DFT results

Task: estimate the MACE-MPA-0 (machine-learned potential) result for zinc-blende CdO.
Answer: shear modulus (Hill average) 17.81 GPa, Young's modulus (Hill average) 50.09 GPa, elastic constant C11 99.99 GPa, elastic constant C12 83.81 GPa, elastic constant C44 29.97 GPa and Poisson's ratio (Hill average) 0.406

Q: What does LDA give for ordered Cd$_{0.5}$Zn$_{0.5}$S$_{0.5}$Se$_{0.5}$ in P3m1, #156?
A: The computed band gap is 0.49 eV.
Experiment gives Cd0.5Zn0.5S0.5Se0.5 (wurtzite, P63mc) a band gap of 2.45 eV (film, 300 K, optical transmission).

Q: What does PBE give for InAl$_2$AsP$_2$ in Cm, #8 (remark: doubtful)?
A: The mean electron mass is 0.35 m_e.

Task: estimate the PBE result for LiZr2NiIn in Cmmm (-0.5% biaxial strain in the (001) plane) (remark: doubtful).
Answer: longest distance from Zr to its first shell of neighbours 3.524 Å

Task: estimate the SevenNet-0 (machine-learned potential) result for NbP in I4$_1$md, #109 (-1.5% biaxial strain in the (110) plane).
Answer: energy relative to the unstrained cell 7.006 meV/atom and mean in-plane stress, positive in tension -4.747 GPa

Q: What does PBEsol give for galena (PbS)?
A: The Poisson's ratio (Hill average) is 0.267, the longitudinal speed of sound in a polycrystal is 3.676 km/s, the transverse speed of sound in a polycrystal is 2.072 km/s and the elastic Debye temperature is 232.7 K.
In the lab, it shows a Poisson's ratio of 0.276 (isotropic average of measured elastic constants), a longitudinal speed of sound of 3460 m/s (NaCl type), a transverse speed of sound of 1900 m/s (300 K, ultrasonic pulse-echo) and a Debye temperature of 227 K (200 K, calorimetric).

Q: What does PBE0+D3(BJ)-ATM give for LuNaSSe in I4$_1$md, #109?
A: The computed band gap is 3.58 eV.

Q: What does PBEsol give for Li$_2$GeMoO$_6$ in R-3, #148 (+1.5% shear strain between [11-20] and [1-100])?
A: The static permittivity is 45.8.